According to r2SCAN+rVV10, AlHf4Se8 (space group F-43m) has a density of 7.47 g/cm³, an energy above competing phases of 54 meV/atom, a cohesive energy of 5.40 eV/atom and a states at Fermi level of 0.34 per eV per atom.
According to r2SCAN's bands fitted to HSE06's (with spin-orbit coupling), Au₂SbAsTe₂ (space group Cc, No. 9) (temperature: 600, bands: hse06, carriers: holes, doping: 19) has a band gap of the bands used, in HSE06 with spin-orbit coupling of 0.46 eV.
At the linear response in r2SCAN level, CaAl3 (space group R-3m) (spin-orbit: if heavy) shows an electron-phonon coupling λ of 0.49.
According to r2SCAN, Pt13Ag3 (space group P-6m2) has a formation energy of 0.03 eV/atom.
Experiment gives Nb3Ga (Pm-3n) a volume of 17.21 Å³/atom (diffraction). At the PBEsol level, A15 Nb3Ga (space group Pm-3n) shows a volume of 16.8 Å³/atom.
At the r2SCAN level, SrNi2Ge (space group R-3m) shows a formation energy of -0.41 eV/atom.
As measured, IrO2 (P42/mnm) has a formation enthalpy of -242 kJ/mol. According to HSE06, IrO2 (space group P42/mnm) has a formation energy of -0.79 eV/atom.
At the r2SCAN level, Ti₄La₂O₁₁ (space group P321, No. 150) shows a formation energy of -3.43 eV/atom.
At the r2SCAN+rVV10 level, the (100) surface of Na2Sn2S3 (space group I213) shows a surface energy of 0.52 J/m2.
According to HSE06, cubic BiLi₃ has a computed least direct gap of 1.63 eV.
According to HSE06, Th₃PoO₈ (space group Pm3̄m, No. 221) has a volume of 14.2 Å³/atom.
At the PBEsol level, TiMoB2C (space group R3m) shows a net magnetic moment of 0.00 μB/atom.
According to r2SCAN+rVV10, AlSi4C4N (space group Pmc21) has a volume of 10.3 Å³/atom.
According to r2SCAN, Be₃YO₃F₃(112̄6) (space group R3, No. 146) has a surface energy of 0.81 J/m2.
According to a learned potential, in random cells that it relaxed and DFT didn't, CdTlRbSe₃ (space group Cc, No. 9) (pair: Cd Tl) has an ordering energy by a learned potential, in cells that it relaxed and DFT didn't of 38 meV per atom.
According to r2SCAN, Re₂VTa(221) (space group Fm3̄m, No. 225) has a surface energy of 3.65 J/m2.
At the r2SCAN level, AuGaO2 (space group R-3m) shows a volume of 12.0 Å³/atom.
At the r2SCAN level, BeGe₄Te₅ (space group P3m1, No. 156) shows an electronic permittivity by r2SCAN of 24.83.
According to r2SCAN, CdPtSc(130) (space group Cmcm, No. 63) has a work function of 3.78 eV.
According to r2SCAN, CoFe2TeSe2 (space group Pmmn) has a formation energy of -0.28 eV/atom.
At the r2SCAN level, Ti₄Al₃Cs₃SiO₁₆ (space group P4̄2m, No. 111) shows a density of 2.94 g/cm³, an energy above competing phases of 66 meV/atom and a cohesive energy of 6.08 eV/atom.
According to HSE06, CsSbO₃ (space group Fd3̄m, No. 227) has a computed least direct gap of 1.81 eV and a computed band gap with spin-orbit coupling of 1.73 eV.
At the r2SCAN level, Li4Zn2GaAl (space group P-4m2) shows a volume of 14.5 Å³/atom.
According to r2SCAN+U, TiCeO₄ (space group I4₁/amd, No. 141) has a density of 4.95 g/cm³ and an energy above competing phases of 92 meV/atom.